First-principles data

| Compound | Space group | System | expt. | Functional | Result |
|---|---|---|---|---|---|
| RbLaF4 | P4/mmm | temperature: 300 | - | Boltzmann equation in PET-MAD, on a structure that the potential relaxed and DFT didn't | mean lattice thermal conductivity at 300 K by the Boltzmann equation in a learned potential 3.91 W/(m K); lattice thermal conductivity in its best direction at 300 K by the Boltzmann equation in a learned potential 4.49 W/(m K); lattice thermal conductivity in its worst direction at 300 K by the Boltzmann equation in a learned potential 2.75 W/(m K); ratio of the best direction's lattice thermal conductivity to the worst's at 300 K by the Boltzmann equation in a learned potential 1.63; mean lattice thermal conductivity with one isotope of each element at 300 K by the Boltzmann equation in a learned potential 3.91 W/(m K); mean width of the phonons, as a share of their frequency, at 300 K by the Boltzmann equation in a learned potential 4.0 % |
| YNi | Cmcm, no. 63 | - | - | DFT (PBEsol) | phonon-limited resistivity at 300 K along the best direction 14.50 μΩ cm; ratio of the highest to the lowest resistivity by direction 2.42; phonon-limited resistivity at 77 K by Ziman's formula 3.62 μΩ cm; rise of the phonon-limited resistivity with temperature at 300 K 0.35 % per K; Drude lifetime of the electrons at 300 K 12.8 fs; plasma energy in PBEsol 4.39 eV |
| NaTaO3 | R3m | - | NaTaO3 (orthorhombic perovskite, Pnma): formation enthalpy = -1378 kJ/mol, or -2.856 eV/atom (powder, 298 K, oxide melt solution calorimetry with thermochemical cycle) | r2SCAN meta-GGA | formation energy -2.87 eV per atom |
| Ho3In5 | Cmcm | - | - | r2SCAN meta-GGA | formation energy -0.59 eV per atom |